First-principles data

With PET-OMat-S (machine-learned potential), we obtain for rhombohedral Ti2Si5C7 in R3m, rhombohedral a bulk modulus K of 186 GPa.
With optB88-vdW, we obtain for SrYPb6 in Fm-3m a bulk modulus K of 42 GPa.
With PBEsol, we obtain for tetragonal In2Ga2AlSb5 in I-4m2, tetragonal a bulk modulus K of 47 GPa.
With EAM (force field), we obtain for cubic MgZrPdAg in F-43m, cubic a bulk modulus K of 121 GPa.
Calculations on monoclinic Pb8Sn2Se6Te3S in Pm, monoclinic with PET-OMAD-S (machine-learned potential) yield a bulk modulus K of 47 GPa.
Calculations on orthorhombic Y3InS in Cmcm, orthorhombic with PET-OMat-S (machine-learned potential) yield a bulk modulus K of 63 GPa.
Calculations on orthorhombic Fr3KBr2Cl2 in Cmmm, orthorhombic with PBEsol yield a bulk modulus K of 14 GPa.
Calculations on Ti2Ta2AlC3 in P3m1 with MACE-MPA-0 (machine-learned potential) yield a bulk modulus K of 205 GPa.
With PET-OMat-S (machine-learned potential), we obtain for tetragonal CuFeSb in P4/nmm, tetragonal a bulk modulus K of 92 GPa.
With EAM (force field), we obtain for Pd3Al in I4/mcm (remark: doubtful) a bulk modulus K of 153 GPa.
Calculations on triclinic Au2Cu13 in P-1, triclinic with PET-OMAD-S (machine-learned potential) yield a bulk modulus K of 154 GPa.
With PET-OMAD-S (machine-learned potential), we obtain for Ti2PdGe2 in P4/mbm a bulk modulus K of 138 GPa.
Calculations on tetragonal LuScAg4O8 in I-4, tetragonal with SevenNet-0 (machine-learned potential) yield a bulk modulus K of 128 GPa.
Calculations on tetragonal Mg2Sc2Cu in I4/mmm, tetragonal with PET-OMAD-S (machine-learned potential) yield a bulk modulus K of 54 GPa.
With HSE06, we obtain for orthorhombic Cs2K4IBr5 in Cmmm, orthorhombic a bulk modulus K of 12 GPa.
With MACE-MPA-0 (machine-learned potential), we obtain for double perovskite MgLa2ZrO6 a bulk modulus K of 135 GPa.
Calculations on monoclinic AgGaP2S6 in C2, monoclinic with rVV10 yield a bulk modulus K of 34 GPa.
Calculations on orthorhombic Ti2MoAl3 in Cmmm, orthorhombic with PET-OMat-S (machine-learned potential) yield a bulk modulus K of 130 GPa.
With PBEsol, we obtain for hexagonal Mg2Ni3As in P63/mmc, hexagonal a bulk modulus K of 133 GPa.
With PBEsol, we obtain for monoclinic VRuRh4 in P2/m, monoclinic a bulk modulus K of 291 GPa.
Calculations on tetragonal BaIn6Al2 in P4/mmm, tetragonal with MACE-MPA-0 (machine-learned potential) (remark: doubtful: it relaxed to a cell whose proportions differ from the given one's by over 8%) yield a bulk modulus K of 35 GPa.
With PET-OMat-S (machine-learned potential), we obtain for Al2Ga2PAs2Sb in P1 a bulk modulus K of 61 GPa.
With PBEsol, we obtain for tetragonal SrRuRhSi2 in I-4m2, tetragonal a bulk modulus K of 102 GPa.
With SevenNet-l3i5 (machine-learned potential), we obtain for RhPt4 in I4/m a bulk modulus K of 238 GPa.
With PBEsol, we obtain for rhombohedral VMo4 in R-3m, rhombohedral a bulk modulus K of 266 GPa.
With PBEsol, we obtain for MgTl2SiSe4 in I-42m a bulk modulus K of 31 GPa.
With PET-OMat-S (machine-learned potential), we obtain for tetragonal HfZr2Ga2 in P4/mbm, tetragonal a bulk modulus K of 114 GPa.
With PET-OMAD-S (machine-learned potential), we obtain for tetragonal ScHfAu4 in P4/mmm, tetragonal a bulk modulus K of 145 GPa.
With rVV10, we obtain for triclinic AlGa2Se3 in P-1, triclinic (remark: doubtful: it relaxed to a cell whose proportions differ from the given one's by over 8%) a bulk modulus K of 31 GPa.
Calculations on orthorhombic MnPd4CuNi3 in Fmm2, orthorhombic with MACE-MPA-0 (machine-learned potential) yield a bulk modulus K of 161 GPa.
Calculations on orthorhombic NaSi6 in Cmcm, orthorhombic with MACE-MPA-0 (machine-learned potential) (remark: doubtful: it relaxed to a cell whose proportions differ from the given one's by over 8%) yield a bulk modulus K of 65 GPa. In experiments on it, the bulk modulus is 87 GPa (powder, synchrotron X-ray diffraction in a diamond anvil cell).
Calculations on MgS in F-43m with rVV10 yield a bulk modulus K of 57 GPa. When MgS (Fm-3m) is measured, the bulk modulus is 78.9 GPa.